Computed values

Experimentally, unstrained GeO2 (P42/mnm) has a static permittivity of 14.5 (single crystal, in the basal plane, infrared reflectance). Within PBEsol, rutile GeO2 (-1% biaxial strain in the (001) plane) is found to have a low-frequency dielectric constant of 13.4. B3Sb2As (Imm2) was studied in PBEsol (remark: doubtful), where its low-frequency dielectric constant equals 11.5. zincblende BeSe was studied in PBEsol, where its low-frequency dielectric constant equals 7.8. Within PBE, SnGe2SiO8 (Pmmm) (+0.75% biaxial strain in the (001) plane) (remark: doubtful) is found to have a low-frequency dielectric constant of 18.6.